rock-salt NaF (Fm-3m)
functional: PET-OMAD-S (machine-learned potential)
G_Hill: 31.29 GPa
Young's modulus (Voigt–Reuss–Hill average): 76.54 GPa
elastic stiffness coefficient c11: 97.92 GPa
elastic stiffness coefficient c12: 20.11 GPa
elastic stiffness coefficient c44: 27.04 GPa
Voigt-Reuss-Hill Poisson ratio ν_VRH: 0.223
experiment: shear modulus 31 GPa (cubic, polycrystal, 293 K), Young's modulus 77 GPa (cubic, 293 K, polycrystal average from single-crystal data), C11 97 GPa, C12 24.4 GPa (single crystal, 298 K), C44 28.99 GPa (NaCl structure, single crystal, 4.2 K, adiabatic), Poisson's ratio 0.24 (cubic, 293 K, polycrystal average from single-crystal data)

orthorhombic Ba2SrTi3O9 (#25)
functional: DFT-PBE
longest Sr bond length in the first coordination shell: 3.471 Å

orthorhombic W2MoO9 (#65), +1.2% strain applied along the [010] axis
functional: DFT-PBEsol
longest W bond length in the first coordination shell: 1.919 Å
average lateral strain: -0.152 %

CsCl-type HfPt
functional: DFT-r2SCAN
remark: without LO-TO splitting
maximum zone-center phonon frequency (no LO-TO splitting): 102 cm-1

orthorhombic TiNbGe2Si2 (#22), -2% strain applied along the [010] axis
functional: PET-MAD-S 1.6 (machine-learned potential)
average volume per atom: 15 Å³/atom

trigonal Na3LiS4 (#156), biaxially strained by -1% in the (0001) plane
functional: PET-OMat-S (machine-learned potential)
average volume per atom: 21 Å³/atom

ferroelectric LN, biaxially strained by +2.4% in the (11-20) plane
functional: revPBE
calculated smallest direct gap: 3.568 eV
experiment: unstrained LiNbO3 (R3c): smallest direct gap 4.0 eV (single crystal, 298 K, direct transition)

Fe3Au (Pm-3m)
functional: MACE-MPA-0 (machine-learned potential)
G_Hill: 60.37 GPa
Young's modulus (Voigt–Reuss–Hill average): 161.3 GPa
elastic stiffness coefficient c11: 207.2 GPa
elastic stiffness coefficient c12: 141.8 GPa
elastic stiffness coefficient c44: 90.89 GPa
Voigt-Reuss-Hill Poisson ratio ν_VRH: 0.336

hexagonal MgLaTl (#189), +1.6% strain applied along the [11-20] axis
functional: DFT-PBE
calculated electronic band gap: 0.0 eV

LiHgB2C2 (P-3m1)
functional: r2SCAN+rVV10
calculated electronic band gap: 0.0 eV

monoclinic Ti4NbN5 (#12)
functional: DFT-r2SCAN
shortest bond length from Ti to its first coordination sphere: 2.092 Å
longest Ti bond length in the first coordination shell: 2.142 Å

hexagonal TaP (tantalum monophosphide) (#187)
functional: PET-OMAD-S (machine-learned potential)
G_Hill: 113.0 GPa
Young's modulus (Voigt–Reuss–Hill average): 284.8 GPa
elastic stiffness coefficient c11: 268.8 GPa
elastic stiffness coefficient c12: 118.4 GPa
elastic stiffness coefficient c13: 166.6 GPa
elastic stiffness coefficient c33: 405.8 GPa

LaLuO3 (P21/m), -1.2% biaxial strain in the (100) plane
functional: DFT-PBEsol
unit-cell parameter a: 5.876 Å
unit-cell parameter b: 3.684 Å
c: 6.487 Å
crystallographic density Dx: 8.558 g/cm^3
avg. NN distance rNN: 2.227 Å
shortest bond length from O to its first coordination sphere: 2.165 Å

tetragonal SrCaTi2O6 (#121), biaxially strained by -0.8% in the (001) plane
functional: MACE-MPA-0 (machine-learned potential)
average volume per atom: 12 Å³/atom

Mo (molybdenum)
functional: DFT-r2SCAN
incompressibility: 272 GPa
experiment: bulk modulus 261.2 GPa (bcc, polycrystal, 298 K)

trigonal Mg3Zn3S5Te (#156)
functional: DFT-PBE
electron effective mass m*: 0.19 mₑ

monoclinic MgZn3O4 (#6), at p = 6 GPa
functional: HSE06@PBE
calculated smallest direct gap: 3.132 eV
experiment: MgZn3O4 (alloy, P63mc): band gap 3.83 eV (film, optical absorption)

tetragonal SiO2 (silicon dioxide) (#141)
functional: PBE+D3(BJ)
calculated smallest direct gap: 6.555 eV
experiment: SiO2 (P42/mnm): optical gap 8.75 eV (single crystal, 290 K, optical absorption threshold)

Cs3Sb (Fm-3m), at 2 GPa
functional: rSCAN
average volume per atom: 43 Å³/atom

orthorhombic Ti2NbN3 (#65)
functional: vdW-DF-cx
DOS within ~0.4 eV of EF: 0.416 states/eV per atom
energy difference ΔE with respect to the I4/mmm ordered configuration: -3.922 meV/atom

tetragonal CsTi2CP (#99)
functional: PET-MAD-S 1.6 (machine-learned potential)
frequency of the lowest Γ-point optical mode (negative values denote imaginary frequencies): 62.90 cm-1

monoclinic Ta2W2MoN5 (#5), at p = 8 GPa
functional: PET-OMat-S (machine-learned potential)
average volume per atom: 10 Å³/atom

orthorhombic TaWMo4P6 (#25), biaxially strained by -1.6% in the (010) plane
functional: DFT-PBEsol
longest P bond length in the first coordination shell: 2.478 Å
strain component in the direction normal to (010): 1.069 %

tetragonal InAl2AsSb2 (#119), in the unit cell of InGa2AsSb2
functional: DFT (LDA)
avg. NN distance rNN: 2.584 Å
⟨dNN⟩ (Al site, 4-fold coordination): 2.565 Å

tetragonal LiInO2 (lithium indate) (#92)
functional: mBJ
directionally averaged hole effective mass (harmonic mean): 1.797 mₑ

rhombohedral Al4P2AsSb (#160)
functional: DFT-PBE
remark: without LO-TO splitting
maximum zone-center phonon frequency (no LO-TO splitting): 435 cm-1

tetragonal WCrO6 (#123), at p = 3 GPa
functional: DFT-PBEsol
remark: doubtful
average volume per atom: 13 Å³/atom

Janus SnSSe
functional: PBE+D3(BJ)
average volume per atom: 24 Å³/atom

tetragonal Ca3Fe4Ge4 (#121)
functional: DFT-PBE
average volume per atom: 18 Å³/atom

PtAgCu (Imm2), at 3 GPa
functional: DFT (LDA)
average volume per atom: 14 Å³/atom

tetragonal InGaS2 (#123)
functional: PET-OMAD-S (machine-learned potential)
elastic stiffness coefficient c44: 20.69 GPa
Voigt-Reuss-Hill Poisson ratio ν_VRH: 0.350
polycrystalline longitudinal elastic wave velocity vl: 4.307 km s⁻¹
polycrystalline shear wave velocity: 2.067 km s⁻¹
Debye temperature ΘD from the average sound velocity: 255.2 K

trigonal Tl2Ga2SSe3 (#156)
functional: r2SCAN+rVV10
calculated smallest direct gap: 0.364 eV